Computed values

When CuInSiTe4 in I-4 is calculated with HSE06, the computed bandgap energy is 1.90 eV.
When Na3GaS3 in P21/c is calculated with r2SCAN, the computed bandgap energy is 3.53 eV.
We ran HSE06 on antifluorite Li2O and found that its computed bandgap energy is 6.65 eV. In experiments on it, the band gap is 8.0 eV.
We ran r2SCAN on Bi5Ga2O12 in C2/m, #12 and found that its computed bandgap energy is 0.00 eV.
We ran an optimally tuned hybrid with spin-orbit coupling on CsSrP in P4/nmm, #129 and found that its computed bandgap energy is 2.28 eV.
We ran HSE06 on Na2Mg2C12O12·2H2O in P2_1/c, #14 and found that its computed bandgap energy is 4.66 eV.
When ordered ScIn0.9375Al0.0625O3 in R3, #146 is calculated with r²SCANh, the computed bandgap energy is 4.88 eV.
We ran G0W0 with spin-orbit coupling on ZnAlAsSe in R3m, #160 and found that its computed bandgap energy is 2.72 eV.
When β-Ag2MoO4 is calculated with an optimally tuned hybrid with spin-orbit coupling, the computed bandgap energy is 4.82 eV. Measurements on it find an optical gap of 3.38 eV (the highest of five samples, the lowest being 3.30 eV, at an unstated temperature, by diffuse reflectance, on a powder).
We ran HSE06 on ordered Cu2Cd0.5Zn0.5SnS4 in C2, #5 and found that its computed bandgap energy is 1.25 eV.
We ran HSE06 on CsBiF6 in Fm-3m, #225 and found that its computed bandgap energy is 5.67 eV.
When ordered HgTe0.8S0.2 in R3m, #160 is calculated with HSE06, the computed bandgap energy is 0.00 eV.